Simulation summary

formula; space group; measured; theory; bulk modulus B [GPa]
B2 FeCo; -; bulk modulus = 188 GPa (300 K); r2SCAN; 201
ordered Cs0.5Rb1.5MgVF6; P6_3/mmc; -; r2SCAN+U; 41